DFT results

formula, space group, system, measured, functional, remark, maximum zone-center phonon frequency (no LO-TO splitting) [cm⁻¹]
tetragonal Hg2 Mg1 S4 Sn1, "I-42m, no. 121", -, -, HSE06, without LO-TO splitting, 320
Ti2Se, P63/mmc, -1.2% biaxial strain in the (0001) plane, -, SevenNet-l3i5 (machine-learned potential), without LO-TO splitting, 330
PtTe, P63/mmc, -, "PtTe (R-3m): highest zone-centre phonon = 185.1 cm⁻¹ (film, Raman)", PBEsol, without LO-TO splitting, 158
Au4In7Pd, P-43m, -, -, PET-OMAD-S (machine-learned potential), without LO-TO splitting, 160
tetragonal C1 Mg1 Mo1 Ni2, "P4/mmm, no. 123", -, -, PET-OMat-S (machine-learned potential), without LO-TO splitting, 578
tetragonal Li2 O5 Sc2 Se2 Sr3, "I4/mmm, no. 139", -, -, MACE-MPA-0 (machine-learned potential), without LO-TO splitting, 698
tetragonal Al3 Ir2 Pd1, "P4/mmm, no. 123", -, -, PET-OMat-S (machine-learned potential), without LO-TO splitting, 399
Zr2InAl, P4/mmm, -1% biaxial strain in the (100) plane, -, HSE06, without LO-TO splitting, 310